Simulation summary

compound, space group, case, theory, remark, highest zone-center phonon frequency [cm-1], expt.
Al2Rh, P4/mmm, strained +2.25% in shear between [100] and [001], DFT-PBE, without LO-TO splitting, 359, -
alpha-gallium oxide, -, under biaxial strain of +1.2% in the (0001) plane, DFT-r2SCAN, without LO-TO splitting, 682, "Ga2O3 (corundum, R-3c): highest zone-centre phonon 686.7 cm⁻¹ (film, Raman scattering)"